When KRbNa₂Se₂ [P4mm, no. 99] is calculated with HSE06 hybrid DFT, the calculated lowest direct bandgap is 2.978 eV.

We ran HSE06 hybrid DFT on CsZnGaF₆ [P312, no. 149] and found that its calculated lowest direct bandgap is 7.463 eV and its harmonic mean of the directional hole effective masses is 4.216 mₑ.

We ran HISS on AlB₅P₅As [Pm, no. 6] (uniaxial [010] strain of +1%) and found that its calculated lowest direct bandgap is 1.074 eV, its strain energy per atom is 1.320 meV/atom and its uniaxial stress σ (positive in tension) is 3.197 GPa.

When Zr2TiSiO8 [C222] is calculated with GW (G0W0@r2SCAN), the calculated lowest direct bandgap is 4.515 eV.

When FrBe₂BO₃F₂ [R32, no. 155] (+2% biaxial (0001) strain at constant perpendicular cell length) is calculated with BEEF-vdW, the calculated lowest direct bandgap is 5.348 eV.

In experiments on MgSiAs2 (I-42d), the band gap is 1.83 eV. When magnesium silicon arsenide [Cm, no. 8] is calculated with HSE06 hybrid DFT, the calculated lowest direct bandgap is 0.763 eV and the harmonic mean of the directional hole effective masses is 0.553 mₑ.

When Rb₂TlKH₄ [Cmmm, no. 65] is calculated with r2SCAN+D3(BJ)-ATM+SOC, the calculated lowest direct bandgap is 2.172 eV.

When Cu₂HOCl [P4mm, no. 99] is calculated with HSE06+D3(BJ), the calculated lowest direct bandgap is 2.344 eV and the harmonic mean of the directional hole effective masses is 2.878 mₑ.

We ran r2SCAN meta-GGA on CsBe₄P₃ [P4/mmm, no. 123] (uniaxial [100] strain of +1%) and found that its calculated lowest direct bandgap is 1.105 eV.

In experiments on unstrained SnO2 (P42/mnm), the band gap is 3.6 eV (bulk). We ran DD-RSH-CAM on pyrite-type tin dioxide (uniaxial [111] strain of +0.5%) and found that its calculated lowest direct bandgap is 3.806 eV.

When Sn4TiS4Se6 [P3m1] (at 1 GPa) is calculated with CAM-B3LYP, the calculated lowest direct bandgap is 3.643 eV.

When LaAlCO [R-3m, no. 166] is calculated with HSE06 hybrid DFT, the calculated lowest direct bandgap is 0.993 eV.

When Ba2SeH2 [I4/mmm] (-1% biaxial strain in the (100) plane) is calculated with TASK, the calculated lowest direct bandgap is 3.479 eV.

Experiment gives unstrained GeO2 (rutile, P42/mnm) a band gap of 4.68 eV (10 K, optical absorption). We ran DFT-LDA on rutile GeO2 [P42/mnm] (+4.5% shear strain between [001] and [100]) and found that its calculated lowest direct bandgap is 1.714 eV.

When NaSr₂InI₂Br₄ [P1, no. 1] (under 2 GPa) is calculated with DD-r2SCANH, the calculated lowest direct bandgap is 4.951 eV.

When MgCdGe₂As₄ [I-4, no. 82] (uniaxial [100] strain of -1%) is calculated with HSE06 hybrid DFT, the calculated lowest direct bandgap is 1.062 eV, the strain energy per atom is 0.464 meV/atom and the uniaxial stress σ (positive in tension) is -0.588 GPa.

When LiBiCl6 [P312] is calculated with HSE06 hybrid DFT, the calculated lowest direct bandgap is 1.787 eV, the isotropic shear modulus μ (Hill approximation) is 3.60 GPa, the Young's modulus (Voigt–Reuss–Hill average) is 9.86 GPa, the elastic modulus C11 is 22.09 GPa, the elastic modulus C12 is 9.25 GPa and the elastic modulus C13 is 5.32 GPa.

When Sn3ZnO4 [Amm2] (-2% biaxial strain in the (001) plane) is calculated with LDA+U, the calculated lowest direct bandgap is 1.925 eV.

We ran HSE06 hybrid DFT on SbGaO2S [P4mm] and found that its calculated lowest direct bandgap is 3.337 eV.

When AlBN₂ [P-4m2, no. 115] (strained +0.75% in shear between [100] and [001]) is calculated with GLLB-SC, the calculated lowest direct bandgap is 5.380 eV.

We ran DFT-LDA on NaSrP [P-62m, no. 189] (with the lattice vectors of NaBaP) and found that its calculated lowest direct bandgap is 0.961 eV.

When rhombohedral potassium niobate [R3m, no. 160] (+0.8% equibiaxial strain in (11-20)) is calculated with HSE06 hybrid DFT, the calculated lowest direct bandgap is 4.637 eV.

When ScGaF6 [R-3] is calculated with HLE17, the calculated lowest direct bandgap is 6.858 eV.

We ran QSGW on Ag₃SiF₇ [Cm, no. 8] and found that its calculated lowest direct bandgap is 5.737 eV.